First-principles data

compound	space group	system	functional	remark	cell volume per atom [A^3/atom]	observed
PrInSe<sub>2</sub>	Amm2	-	SevenNet-0 (machine-learned potential)	-	27	-
TiTa<sub>3</sub>Nb<sub>2</sub>N<sub>6</sub>	R32	-	r2SCAN meta-GGA	-	10	-
Mg<sub>2</sub>YCo<sub>2</sub>	I4/mmm	-	MACE-MPA-0 (machine-learned potential)	-	19	-
Si2CGe	P-4m2	-	DFT (PBEsol)	-	15	-
AgInSn<sub>2</sub>	Pmm2	-	r2SCAN meta-GGA	-	24	-
LiZn<sub>2</sub>AlO<sub>4</sub>	I-42m	-	PET-MAD-S 1.6 (machine-learned potential)	-	11	-
YNiP<sub>2</sub>	I-4m2	-	optB88-vdW	-	17	-
Heusler VRu<sub>2</sub>Si	-	under 10 GPa	DFT-LDA	not the ground state	12	-
K<sub>2</sub>H<sub>2</sub>I<sub>3</sub>Br	P3m1	-	DFT (PBEsol)	-	43	-
GeBi<sub>2</sub>Te<sub>4</sub>	R-3m	-0.5% [0001] uniaxial strain	rVV10	-	34	unstrained GeBi2Te4 (R-3m): volume = 29.61 Å³/atom (diffraction)
Li<sub>3</sub>PO<sub>4</sub>	I-42m	-	r2SCAN meta-GGA	-	10	Li3PO4 (Pnma): volume = 9.93 Å³/atom (diffraction)
Sn<sub>2</sub>STe<sub>3</sub>	P-3m1	-	r2SCAN+rVV10	-	30	-
Y<sub>2</sub>Ga<sub>2</sub>Se	C2/m	-	PET-OMAD-S (machine-learned potential)	-	21	-
GaAl<sub>2</sub>P<sub>3</sub>	P3m1	under 1 GPa	DFT-LDA	-	20	-
Al<sub>5</sub>As<sub>3</sub>Sb<sub>2</sub>	Imm2	+3% (001) biaxial strain	TM	-	26	-
MoZnB<sub>4</sub>	Immm	-	HSE06 hybrid DFT	-	9	-
FePb	P6/mmm	-	MACE-MPA-0 (machine-learned potential)	-	20	-
NaLiSrBr4	Cm	at 4 GPa	PET-OMAD-S (machine-learned potential)	-	25	-
TaW2S2Se4	P3m1	-	vdW-DF3-opt1	-	20	-
NaAcSbH	P-6m2	+2% [0001] uniaxial strain	DFT (PBEsol)	-	23	-
GeSi3	P-4m2	-	revTPSS	-	20	-
low-cristobalite GaPO<sub>4</sub>	-	-	DFT (PBEsol)	-	14	volume = 13.89 Å³/atom (diffraction)
Mo<sub>4</sub>Cr	P-1	-	PET-OMat-S (machine-learned potential)	-	15	-
TiMo<sub>3</sub>C<sub>2</sub>N<sub>2</sub>	P-3m1	-	DFT (PBEsol)	-	10	-